Computed values

monoclinic MgIO4(IO3) (space group C2)
functional: hybrid DFT (HSE06)
theoretical minimum direct band gap: 2.47 eV

monoclinic ordered CuTe0.5S1.5 (space group Cc)
functional: HSEsol
theoretical minimum direct band gap: 1.96 eV
theoretical electronic band gap Eg with SOC included: 1.68 eV
mass density: 4.96 g/cm^3
energy above the convex hull of competing phases: 12 meV/atom

RbBiHf2O6 (space group P4mm)
functional: HSEsol
theoretical minimum direct band gap: 4.77 eV
mass density: 8.79 g/cm^3
energy above the convex hull of competing phases: 40 meV/atom

PbCu2O2 (space group C2/c)
functional: r2SCAN+rVV10
theoretical minimum direct band gap: 0.93 eV
experiment: band gap 1.7 eV (powder, optical measurement)

Al4SiC4 (space group P63mc)
functional: hybrid DFT (HSE06)
theoretical minimum direct band gap: 2.23 eV
experiment: smallest direct gap 3.2 eV (hexagonal wurtzite-type Al4SiC4, phase modulated spectroscopic ellipsometry)

LaNbSe2Br5 (space group F222)
functional: r2SCAN+D4
theoretical minimum direct band gap: 1.64 eV

hexagonal CsLuO2 (space group P6_3/mmc)
functional: hybrid DFT (HSE06)
theoretical minimum direct band gap: 4.43 eV
mass density: 7.96 g/cm^3
energy above the convex hull of competing phases: 12 meV/atom
experiment: CsLuO2 (phase not stated): density 7.8 g/cm³

AgFeCl6 (space group P2/m)
functional: r2SCAN+rVV10
theoretical minimum direct band gap: 0.63 eV

orthorhombic Cs2MgBr2Cl2 (space group Pnma)
functional: HSEsol
theoretical minimum direct band gap: 5.84 eV
mass density: 3.38 g/cm^3
energy above the convex hull of competing phases: 31 meV/atom

triclinic Ca4TiN4 (space group P-1)
functional: hybrid DFT (HSE06)
theoretical minimum direct band gap: 2.62 eV

trigonal MnCuSeAt (space group P3m1)
functional: hybrid DFT (HSE06)
theoretical minimum direct band gap: 2.42 eV

monoclinic lithium metaplumbate (Li2PbO3) (space group C2/c)
functional: DFT (PBE)
theoretical minimum direct band gap: 1.11 eV

post-perovskite sodium zinc fluoride (space group Cmcm)
functional: DFT (r2SCAN)
theoretical minimum direct band gap: 5.22 eV

trigonal barium disilicate (BaSi2O5) (space group P-3)
functional: hybrid DFT (HSE06)
theoretical minimum direct band gap: 6.48 eV

cubic Rb3OBr (space group Pm-3m)
functional: r2SCAN+rVV10
theoretical minimum direct band gap: 0.74 eV

tetragonal CAS2 (CaAl2Si2O8) (space group P4_2nm)
functional: DFT (r2SCAN)
theoretical minimum direct band gap: 5.61 eV